Benchmark for LiMnGaF6 (P321)

Lattice constant a. Calculations give 8.787 Å with PBE+U. In the lab it is 8.638 Å (crystal structure determination).

Lattice constant c. Calculations give 4.81 Å with PBE+U. Experiment gives 4.738 Å (crystal structure determination).